Computed values

According to LDA, Cu2Sb-type MnAlGe (P4/nmm) has a DOS within ~0.2 eV of E$_{F}$ of 0.664 states/eV per atom, a spin polarisation of the electronic states near the Fermi level of -62.21 % and a maximum local spin moment of 1.623 μ_B. In the lab, MnAlGe (P4/nmm) shows an ordered moment of 1.4 μB (powder, for Mn, neutron diffraction).
At the r2SCAN+D3(BJ) level, VS$_{3}$ (Cmcm) (constrained to the NbS$_{3}$ lattice) shows a ⟨d$_{NN}$⟩ of 2.195 angstrom and a mean distance between the vanadium site and the 8 closest atoms of 2.475 angstrom.
At the HSEsol level, BaZn2Si (Pmmn) shows a calculated E$_{gap}$ of 0.00 eV.
According to LDA, beta-cristobalite SiO2 (I-42d) (+2.4% biaxial strain in the (100) plane) has a strain energy of 4.983 meV/atom and an average in-plane stress (tensile positive) of 2.492 GPa.
At the OFR2 level, PdRbCsC$_{2}$ (P3m1) shows a volume per atom of 27.2 Å³/atom.
At the r²SCAN level, Hf5AlC2 (P-6m2) shows a length of lattice vector a of 3.248 angstrom, a lattice parameter c of 15.00 angstrom, a calculated density of 11.44 g cm⁻³ and a ⟨d$_{NN}$⟩ of 2.468 angstrom.
According to GGA-PBEsol, ordered Cu$_{2}$ZnSi$_{0.5}$Ge$_{0.5}$S$_{4}$ (C2) (+2% strain applied along the [010] axis) has a m$_{h}$* (harmonic average over directions) of 0.589 m0, a strain energy of 1.363 meV/atom and a uniaxial stress (tension positive) of 1.284 GPa.
According to LDA, Al$_{3}$Pt$_{2}$ (P6$_{3}$/mmc) (pressurized to 3 GPa) has a volume per atom of 16.3 Å³/atom.
At the GGA-PBEsol level, hexagonal ZrO (P$\bar{6}$2m) (pressurized to 5 GPa) shows a DOS within ~0.2 eV of E$_{F}$ of 0.048 states/eV per atom.
According to PET-OMAD-S (machine-learned potential), Ni$_{2}$B (I4/mcm) (+0.5% strain applied along the [001] axis) has a volume per atom of 8.5 Å³/atom. In experiments on unstrained Ni2B (I4/mcm), the volume is 8.82 Å³/atom (diffraction).
At the rev-vdW-DF2 level, TiZr$_{2}$Se$_{3}$Te$_{3}$ (P3m1) (pressurized to 3 GPa) shows a DOS within ~0.2 eV of E$_{F}$ of 0.339 states/eV per atom.
At the GGA-PBEsol level, Zn$_{2}$BaRb$_{2}$S$_{4}$ (P$\bar{1}$) (P$\bar{1}$ ordered phase, 25% dissimilar pairs) (remark: doubtful: it relaxed to a cell whose proportions differ from the given one's by over 8%) shows an energy per atom referenced to the C2/m atomic arrangement of 50.18 meV/atom.
At the RPA@r2SCAN level, ZrNa$_{2}$TeO$_{6}$ (R$\bar{3}$) (remark: doubtful: it includes the strain energy of another functional's geometry) shows a formation energy of -2.27 eV atom⁻¹.
According to r²SCAN, Cu$_{4}$Au$_{3}$Si (P4/mmm) (pressurized to 9 GPa) (remark: doubtful) has a length of lattice vector a of 2.761 angstrom and a lattice parameter c of 14.03 angstrom.
According to rev-vdW-DF2+SOC, PbCoMn$_{2}$ (F$\bar{4}$3m) (constrained to the Mn$_{2}$CoGe lattice) (remark: doubtful) has a magnetization M of 0.75 μB/atom.
At the PET-OMat-S (machine-learned potential) level, GaRuV (P6$_{3}$/mmc) shows a G$_{H}$ of 32.87 GPa, a polycrystalline Young's modulus (Hill) of 93.45 GPa, an elastic stiffness coefficient c$_{11}$ of 309.8 GPa, an elastic stiffness coefficient c$_{12}$ of 200.8 GPa, an elastic stiffness coefficient c$_{13}$ of 82.99 GPa and an elastic stiffness coefficient c$_{33}$ of 429.4 GPa.
At the GGA-PBEsol level, CsAuO (Cmcm) shows a formation energy of -0.84 eV atom⁻¹.
At the GW (G0W0@PBEsol) level, Ba$_{2}$Si$_{3}$O$_{8}$ (P2$_{1}$) (+0.75% (001) biaxial strain) shows a calculated smallest valence-to-conduction band gap at the same k-point of 6.705 eV.
At the r²SCAN level, In2Ga3Al3N8 (P3m1) shows an average electron effective mass of 0.20 m0.
At the GGA-PBEsol level, K2NiF4-type Ca$_{2}$GeO$_{4}$ (+1.5% (001) biaxial strain) shows an average electron effective mass of 0.43 m0.
At the PET-OMat-S (machine-learned potential) level, Os$_{6}$BSi$_{2}$ (P$\bar{6}$2m) (remark: without LO-TO splitting) shows a maximum zone-center phonon frequency (no LO-TO splitting) of 684 cm^-1.
At the HSE level, PdHf$_{2}$N (Cmcm) (+2% strain applied along the [100] axis) shows a volume per atom of 15.1 Å³/atom.
According to r2SCAN+rVV10, TiRuBr6 (P-31m) (+1% biaxial strain in the (0001) plane, other dimensions held) has a strain energy of 0.281 meV/atom and an average in-plane stress (tensile positive) of 0.305 GPa.
At the HSE level, HfIn$_{2}$Br$_{2}$I$_{4}$ (C2/m) (+1.5% (100) biaxial strain) shows a volume per atom of 40.9 Å³/atom.